First-principles data

## cubic rubidium tantalate
r²SCAN results
average volume per atom: 13.1 Å³ per atom
observed: RbTaO3 (C2/m): volume 16.53 Å³/atom (diffraction)

## CuAgAl₂Se₂Te₂ (space group #1)
LDA results
calculated lowest direct bandgap: 0.863 eV

## KHBr₂ (space group #166), uniaxially strained by -1.2% along [1-100]
HSE06 results
average volume per atom: 37.3 Å³ per atom

## Ca3PBr3 (space group Pm-3m), -0.5% uniaxial strain along [001]
WC results
average volume per atom: 27.9 Å³ per atom

## GaAl₃N₄ (space group #156), +2.4% strain along [0001], no Poisson relaxation
r²SCAN results
strain energy per atom: 7.293 meV/atom
uniaxial stress (tension positive): 9.346 GPa

## Cd₃Hg₃S₂Se₄ (space group #156)
PET-OMat-S (machine-learned potential) results
average volume per atom: 29.1 Å³ per atom

## PdSn₂ (space group #225), uniaxially strained by -3% along [001]
MS0 results
remark: doubtful
strain energy per atom: 6.513 meV/atom

## Zr₃Co₄Zn (space group #166)
LDA results
electronic DOS in a window of about ±0.2 eV centered on the Fermi energy: 0.852 states/eV per atom
spin polarisation near the Fermi level: 2.45 %
maximum spin magnetic moment on a single atom: 0.487 μB

## Na₃Ba₃P₂Sb (space group #189)
mBEEF results
remark: doubtful: the cell isn't fully relaxed
average electron effective mass: 0.40 m₀

## Sr₂SeF₂ (space group #139)
HSE06 results
remark: doubtful
average electron effective mass: 0.31 m₀

## Hf2Ti2N4SO (space group Amm2)
SCAN+rVV10 results
hole effective mass (harmonic mean over directions): 0.598 m₀

## ScGa2AlN4 (space group Cmmm)
WC results
average electron effective mass: 0.21 m₀

## HgZn₃Te₄ (space group #156)
PBEsol results
elastic stiffness constant C13: 28.05 GPa
elastic stiffness constant C33: 93.94 GPa
elastic stiffness constant C44: 16.77 GPa
Hill-averaged Poisson ratio: 0.313
longitudinal wave speed c_L in a polycrystal: 3.405 km s⁻¹
shear sound speed (polycrystalline): 1.778 km s⁻¹

## magnesium metasilicate post-perovskite (space group #63), uniaxially strained by -1% along [010]
r2SCAN+D4 results
remark: without LO-TO splitting
top zone-centre optical mode: 835 cm-1
observed: unstrained MgSiO3 (R-3): highest zone-centre phonon 802 cm⁻¹ (powder, 293 K, Raman spectroscopy)

## GaAlB₂P₄ (space group #38)
TASK results
calculated lowest direct bandgap: 1.297 eV

## CBrN (space group #59), 8 GPa
r2SCAN+rVV10 results
average volume per atom: 15.6 Å³ per atom

## HgGaAlTeS₂Se (space group #1)
r²SCAN results
hole effective mass (harmonic mean over directions): 0.402 m₀
largest normal-mode wavenumber at the simulation cell's Brillouin-zone center: 436.6 cm-1
excess enthalpy over a mechanical mixture of P1 HgGaAlS₃Se and P1 HgGaAlTe₃Se: 11.94 meV/atom

## HfZrSn (space group #129)
r²SCAN results
unit cell dimension a: 4.143 Å
unit-cell parameter c: 7.936 Å
volumetric mass density: 9.468 g/cm3
average nearest-neighbor distance: 2.950 Å

## BaCu₂Si (space group #59)
PBEsol results
electronic DOS in a window of about ±0.2 eV centered on the Fermi energy: 0.395 states/eV per atom
isotropic shear modulus μ (Hill approximation): 26.09 GPa
Hill-averaged Young's modulus: 68.65 GPa
Hill-averaged Poisson ratio: 0.316
longitudinal wave speed c_L in a polycrystal: 4.038 km s⁻¹
shear sound speed (polycrystalline): 2.095 km s⁻¹

## Zr₄CN₃ (space group #166), +4.5% shear deformation between [0001] and [1-100]
r²SCAN results
remark: without LO-TO splitting
top zone-centre optical mode: 615 cm-1

## Hf₆TeSe₃ (space group #38), under biaxial strain of +0.5% in the (001) plane
HSE06+D3(BJ) results
calculated band gap E_g: 0.00 eV

## AuGeBi (space group #156)
r²SCAN results
bulk modulus B: 45 GPa

## HgMgSe₂ (space group #26), under biaxial strain of +2.4% in the (001) plane
r²SCAN results
remark: without LO-TO splitting
top zone-centre optical mode: 268 cm-1

## SiSe2 (space group Ibam), at 4 GPa
r2SCAN+D3(BJ) results
lowest optical phonon frequency at Γ (imaginary shown as negative): 83.68 cm-1